Sr6Pd2Au in P-31m, (0001) surface, ending in Au over 3 Sr by r2SCAN → work function Φ 3.22 eV
polar orthorhombic hafnia, Si interstitial migration, q = +4 by r2SCAN (remark: this method missed its lab check) → migration energy E_m parallel to [0 0 1] 1.78 eV
Co4Al3Ge(010) surface in Pmmm, no. 47, Co2AlGe-terminated, with Co2Al2 beneath by r2SCAN → work function Φ 4.62 eV
ZnSiAsP in Cc, no. 9 by r2SCAN with HSE06 band edges → p-type Fermi-level pinning energy relative to the valence band maximum -0.19 eV, n-type Fermi-level limit below the conduction band edge 0.23 eV
Hf0.262Sn0.738O2 in P4_2/mnm, no. 136, random substitutional alloy by r2SCAN → average Sn–O bond length 2.07 Å, average Hf–O bond length 2.08 Å
Dy1.5Gd0.5O3 in Ia-3, no. 206, random substitutional alloy by HSE06 (remark: 4f levels left out) → calculated band-gap energy 5.37 eV
zinc blende indium phosphide in F-43m, no. 216, substitutional Ga on the In site, optimal growth conditions for forming the defect by r2SCAN+rVV10 with HSE06 band edges → formation energy ΔE_f with the Fermi level at the center of the bandgap 0.18 eV
In0.104Ga0.896Se in P-6m2, random alloy by HSE06 → L-valley energy gap measured from the VBM 1.98 eV
dolomite calcium magnesium carbonate in R-3, no. 148, substitutional Cl on the O site, optimal growth conditions for forming the defect by r2SCAN with HSE06 band edges → formation energy ΔE_f with the Fermi level at the center of the bandgap 3.26 eV
CaCuSn in Imm2, no. 44, neutral Ca vacancy, 2a site (0, 0, 0), Ca-rich conditions by r2SCAN → E_f 2.58 eV
kesterite-type copper magnesium tin selenide, Cu vacancy, 2c site (0, 0.5, 0.25) by DD-RSH-CAM → (-/0) acceptor level above the valence band 0.05 eV, (-/0) acceptor level below the conduction band 1.30 eV
CuCr2Se4 in Fd-3m, no. 227 by r2SCAN → net magnetization 0.75 μB/atom; vs experiment: saturation moment per atom 0.68 μB (5 K, magnetometry)